## ZrTiS2Se2 in Cm
r2SCAN+D3(BJ) results
V/N: 23 Å3/atom

## Co4Ni3Pd in P-6m2
PET-OMat-S (machine-learned potential) results
V/N: 11 Å3/atom

## CoPtNi2 in P4mm
EAM (force field) results
V/N: 12 Å3/atom

## AgPt8 in I4/mmm
EAM (force field) results
V/N: 16 Å3/atom

## Co3Mo4NiRh8 in Cm
PBEsol results
V/N: 13 Å3/atom

## Cu5Fe2NiPt2 in Pm
PBEsol results
V/N: 12 Å3/atom

## Au2InSb in P4/mmm
PBEsol results
V/N: 22 Å3/atom

## O4PtSn in Cmmm
SevenNet-0 (machine-learned potential) results
V/N: 12 Å3/atom

## Hg2Zn3CdS2Se4 in P1
SG4 results
V/N: 24 Å3/atom

## Ag2Pt5Rh2 in Imm2
PBEsol results
V/N: 15 Å3/atom

## GeMg2Se4 in Fd-3m
PET-MAD-S 1.6 (machine-learned potential) results
V/N: 23 Å3/atom

## O4SeTe in Ima2
PBEsol results
V/N: 15 Å3/atom
measured: O4SeTe (P1): volume = 15.14 Å³/atom (diffraction)